compound & symmetry & system & functional & remark & result & lab value \\
\hline
BN & F-43m & -1% biaxial strain in the (001) plane & GW (G0W0@PBE) & - & calculated electronic band gap 5.94 eV & unstrained BN (cubic, F-43m): band gap = 6.36 eV \\
Pb$_{2}$MgS$_{2}$Se & I4/mmm & - & PBEsol & doubtful & conduction-band effective mass 0.24 mₑ & - \\
ordered CuI$_{0.5}$Cl$_{0.5}$ & P$\bar{4}$m2 & - & PET-OMAD-S (machine-learned potential) & - & bulk modulus 54 GPa & - \\
Mo & - & [110], [001] shear strain component = +0.75% & r2SCAN & - & electronic density of states near the Fermi level (within about 0.2 eV) 0.568 states/eV per atom; average v$_{F}$ 8.327 10⁵ m/s; directionally averaged bare plasma frequency 8.705 eV; product of resistivity and electron mean free path, averaged over directions 6.184 10⁻¹⁶ Ω m²; ΔE vs. the undeformed cell 0.291 meV per atom; shearing stress 0.837 GPa & Mo (Im-3m): product of resistivity and mean free path = 7.7 10⁻¹⁶ Ω m² (film, 295 K, by Fuchs' model, Fuchs-Sondheimer fit of resistivity against thickness); unstrained Mo (Im-3m): plasma energy = 7.5 eV \\
ordered Hg$_{0.5}$Cd$_{0.5}$Se & R3m & in the HgZnSe$_{2}$ lattice & mBJ & - & calculated electronic band gap 0.94 eV & - \\
zinc-blende ZnS & F-43m & +2.4% biaxial strain in the (001) plane, other dimensions held & PBE & - & hole effective mass (harmonic mean over directions) 0.364 mₑ & unstrained ZnS (zincblende, F-43m): hole mass = 0.59 m_e (300 K) \\
fluorite-type BaCl$_{2}$ & - & at p = 4 GPa & PBEsol & - & lattice parameter along the a axis 7.018 Å; D$_{calc}$ 4.002 g/cc; average nearest-neighbor distance 3.039 Å; min. Cl–1NN distance 3.039 Å; maximum first-shell Cl–neighbour separation r$_{max}$ 3.039 Å; (V − V$_{0}$)/V$_{0}$ -9.004 % & BaCl2 (Pnma) at ambient pressure: density = 3.9 g/cm³ (298 K); BaCl2 (fluorite, Fm-3m) at ambient pressure: a = 7.34 Å \\
omega-phase Ti & - & at p = 3 GPa & PET-OMAD-S (machine-learned potential) & without LO-TO splitting & highest optical phonon frequency at Γ 211 cm^-1 & - \\
ZnO & F$\bar{4}$3m & uniaxially strained by +1.2% along [110] & PBEsol & - & bulk modulus 145 GPa & unstrained ZnO (zincite, P63mc): bulk modulus = 138.9 GPa (polycrystal, 298 K, isothermal, 99% dense, ultrasonic interferometry) \\
brucite MgH$_{2}$O$_{2}$ & - & ε$_{biax}$ = +3% in the (0001) plane & PBE+D3(BJ) & - & Hill-averaged shear modulus G$_{H}$ 40.08 GPa; E$_{Hill}$ 93.57 GPa; C$_{11}$ 139.5 GPa; C$_{12}$ 31.74 GPa; C$_{13}$ 10.40 GPa & unstrained MgH2O2 (P-3m1): shear modulus = 33.4 GPa (Brillouin elastic constants); unstrained MgH2O2 (brucite (CdI2-type, trigonal), P-3m1): C12 = 44.4 GPa (single crystal, 300 K, Brillouin spectroscopy); unstrained MgH2O2 (brucite, trigonal, P-3m1): C11 = 156.7 GPa (single crystal, 300 K, Brillouin scattering), C13 = 12 GPa (single crystal, 300 K, Brillouin scattering) \\
Ag2InGa & P4/mmm & - & r2SCAN & - & mean atomic volume 18.8 Å³ per atom & - \\
CaF$_{2}$ & Fm$\bar{3}$m & - & r2SCANh & - & calculated electronic band gap 9.08 eV & optical gap = 11.2 eV (VUV reflectance) \\